Computed values

Compound, Space group, Case, Method, Remark, Result, measured
zinc-blende AlAs, -, -, GW (G0W0 from PBE), -, calculated Eg 1.92 eV, band gap = 2.16 eV
AlNi, Pmmn, -, DFT (r2SCAN), -, average DOS within approximately ±0.2 eV of the Fermi level 0.559 states/eV per atom; average Fermi velocity 4.687 10⁵ m/s, -
CrB-type BNi(001), -, 5.9 Å thick layer, DFT-PBE, doubtful: it includes the strain energy of another functional's geometry, γ_surf 2.45 J/m², -
GeSe8Sn3, P2/m, "2D sheet, 2 layers thick", PBE+D3(BJ), -, calculated Eg 0.29 eV, -
CuAl3, Pm-3m, "(111) surface, 9.0 Å film", SevenNet-0 (machine-learned potential), -, γ_surf 0.46 J/m², -
Al4F3N3(100), C2, 12.3 Å thick layer, HSE06@PBE, -, calculated minimum direct band gap 2.888 eV, -
AlGaInP3(010), Imm2, 7.9 Å thick layer, DFT-PBEsol, -, electron affinity (EA) 4.25 eV, -
Ta4Zn5, I4/mmm, "neutral Ta vacancy, 27-atom cell", DFT-PBE, -, "avg. 1NN radial relaxation around the defect (+ outward, − inward) -0.050 Å; maximum host-atom displacement 0.256 Å", -
HfTiBr6Cl2, P2, -, PBE+D3(BJ), -, alloy formation enthalpy from the P2 parent compounds HfTiCl8 and HfTiBr8 4.117 meV/atom, -
Pb2SnSe2Te, Imm2, "(010) surface, 6.2 Å film", HSE06@PBE, -, ionization potential (IP) 4.32 eV, -
GeH, P-3m1, "sheet, 1 layer", PBE0@PBE, -, electron affinity (EA) 2.83 eV, -
w-AlN(10-10), -, 10.8 Å thick layer, HSE06@PBE, -, electron affinity (EA) 2.68 eV, AlN (P63mc): electron affinity = 1.9 eV
LuO3Sc(11-20), P3m1, 5.1 Å thick layer, DFT-PBE, doubtful: it includes the strain energy of another functional's geometry, γ_surf 1.36 J/m², -
pyrite-type As2Pd(001), -, 9.1 Å thick layer, DFT (r2SCAN), -, average DOS within approximately ±0.2 eV of the Fermi level 0.426 states/eV per atom, -
Al2InO6Sc, Cm, -, DFT (LDA), doubtful, hole effective mass (harmonic mean over directions) 1.715 m_0, -
Al3AsGaSb3, Pm, -, DFT-PBEsol, -, average volume per atom 27.5 Å³/atom, -
Sb4SeTe5, -, "neutral Te-site vacancy (V_Te) (site 1 of 3) in a sheet, supercell size: 20 atoms", DFT-PBEsol, doubtful, electron affinity (EA) 4.24 eV, -
Ag4LiZn3, Im-3m, -, DFT (r2SCAN), doubtful, alloy formation enthalpy from the Pm-3m parent compounds AgZn and AgLi -33.36 meV/atom, -
Br2Cs2I4Sn, Imm2, -, DFT-PBE, without LO-TO splitting, maximum zone-center phonon frequency (no LO-TO splitting) 176 cm^-1, -
HfO8Si2Zr, Pm, -, DFT-PBEsol, doubtful: it includes the strain energy of another functional's geometry, formation enthalpy -3.09 eV per atom, -
AsGaIn2P2(010), Imm2, 4.2 Å thick layer, PBE+D3(BJ), -, ionization potential (IP) 5.06 eV, -
B2 MgAg, Pm-3m, "(110) surface, 11.6 Å film", DFT (LDA), -, calculated Eg 0.00 eV, "bulk MgAg (Pm-3m): band gap = 0 eV (metallic, no gap)"
GeO4PbZn2, -, 2D sheet, DFT (LDA), doubtful, ionization potential (IP) 4.56 eV, -
alpha-cristobalite O2Si(001), -, 5.2 Å thick layer, r2SCAN+D3(BJ), -, ionization potential (IP) 8.25 eV, O2Si (amorphous): ionisation energy = 9.4 eV
Al2GaInN4, Cm, "neutral Ga self-interstitial (Ga_i), 32-atom supercell, referenced to the pure elements", DFT-PBE, -, energy of formation 6.39 eV, -
GaIn3Te4(010), P-1, 20.9 Å thick layer, DFT (r2SCAN), -, average DOS within approximately ±0.2 eV of the Fermi level 0.325 states/eV per atom, -
HfO8TiZr2, Pm, "neutral O-site vacancy (V_O) (site 5 of 8), supercell size: 24 atoms", DFT-PBE, -, calculated width of the largest electronic gap close to EF 1.922 eV; calculated E_LUMO − E_HOMO 0.697 eV, -
CuAl2-type NiTa2, I4/mcm, -, DFT-PBE, -, lattice constant a 6.233 Å; lattice parameter c 4.860 Å; crystallographic density Dx 14.80 g/cc; mean nearest-neighbor separation 2.571 Å; average distance between Ni and its 10 nearest neighbours 2.600 Å, "a = 6.197, c = 4.86 Å (diffraction)"
Ge3N8SiSn2, Pm, -, DFT (r2SCAN), doubtful, hole effective mass (harmonic mean over directions) 4.418 m_0, -
CoPt2NiSi4, Pm, "Cu substituting for Ni, 1 in 4", DFT (LDA), -, average DOS within approximately ±0.4 eV of the Fermi level 0.271 states/eV per atom, -
Al3As3In3P2Sb(10-10), P31m, 12.4 Å thick layer, HSE06@PBE, -, electron affinity (EA) 3.70 eV, -
AgAl3(010), C2/m, 4.4 Å thick layer, DFT-PBE, -, γ_surf 0.89 J/m², -